## Ta₄V in I4/m, No. 87
PET-OMat-S (machine-learned potential) results
lowest optical-branch frequency at the BZ center (negative for an imaginary mode): 93.08 cm-1

## Co₃PdTe₈ in C2/m, No. 12
PET-OMat-S (machine-learned potential) results
bulk modulus: 42 GPa

## MgTi2O4 in Cmcm, -3% biaxial strain in the (001) plane
DFT-PBEsol results
electronic density of states near the Fermi level (within about 0.4 eV): 0.372 states/eV per atom
E_strain: 24.06 meV/atom
mean biaxial stress (tension positive): -13.47 GPa

## CrTa₄NbSi₆ in P2/m, No. 10
DFT-HSE06 results
average volume per atom: 16.6 Å^3/atom

## Ni₉AuSn₂ in P4/mmm, No. 123
SevenNet-l3i5 (machine-learned potential) results
average volume per atom: 12.8 Å^3/atom

## TaW₅Mo₄ in P4/mmm, No. 123
EAM (force field) results
remark: without LO-TO splitting
maximum zone-center phonon frequency (no LO-TO splitting): 239 cm-1

## Mg₂GeO₄ in Cmc2₁, No. 36, on the lattice of Mg2SiO4
DFT-HSE06 results
average nearest-neighbor distance ⟨dNN⟩: 1.883 Å
Ge-site bond length averaged over the 6 nearest neighbours: 1.880 Å

## HfTaCr₂C₄ in R3̄m, No. 166
AM05 results
magnetic moment: 0.32 μB per atom

## Sr₄GaSi₃ in Pmm2, No. 25, +0.5% uniaxial strain along [001]
DFT-r2SCAN results
average volume per atom: 28.7 Å^3/atom

## Sc₆GaSi in P6̄m2, No. 187
DFT-r2SCAN results
average volume per atom: 20.5 Å^3/atom

## MnFe₅Pt₆ in Cmmm, No. 65
DFT-PBEsol results
remark: not the ground state
ΔHf: -0.20 eV per atom

## Sb₂Se₂Te in R3̄m, No. 166, at 0.5 GPa
PBEsol+D3(BJ) results
average volume per atom: 26.9 Å^3/atom
experiment: Sb2Se2Te (R3m) at ambient pressure: volume = 28.79 Å³/atom (diffraction)

## Sc2BiS in R-3m
DFT-HSE06 results
average volume per atom: 21.7 Å^3/atom

## Rh2Pt3 in R-3m
TM results
electronic density of states near the Fermi level (within about 0.2 eV): 1.642 states/eV per atom

## BaSrAl₄S₈ in C222, No. 21, -2% biaxial strain in the (100) plane
DFT-r2SCAN results
average volume per atom: 23.9 Å^3/atom

## InSn₂Sb₃ in Cm, No. 8
DFT-r2SCAN results
remark: doubtful: it includes the strain energy of another functional's geometry
ΔHf: 0.06 eV per atom

## CaSbTe₂F in P4/nmm, No. 129, on the lattice of CaSbSe2F
HSEsol results
computed band gap: 0.00 eV

## SrAlBr₆ in Fm3̄m, No. 225
DFT-PBEsol results
average volume per atom: 40.5 Å^3/atom

## Sn2VS4Te2 in Cm
r2SCAN+D3(BJ) results
ΔHf: -0.51 eV per atom

## Na2ZnSiS4 in Pc
PET-MAD-S 1.6 (machine-learned potential) results
average volume per atom: 22.3 Å^3/atom

## Ir₃PdNi₄ in Pmm2, No. 25
PET-OMat-S (machine-learned potential) results
bulk modulus: 230 GPa

## Li2CAs2 in I4/mmm
HSE06@PBE results
computed band gap: 1.16 eV

## CoPd2PtTe6 in R-3, at 0.5 GPa
rev-vdW-DF2 results
remark: doubtful
electronic density of states near the Fermi level (within about 0.2 eV): 0.495 states/eV per atom

## CoNi5Ir in I4mm
DFT-r2SCAN results
density: 11.45 g/cc
average nearest-neighbor distance ⟨dNN⟩: 2.475 Å
lattice constant a: 2.538 Å
unit cell dimension c: 24.53 Å
Ir-site bond length averaged over the 12 nearest neighbours: 2.583 Å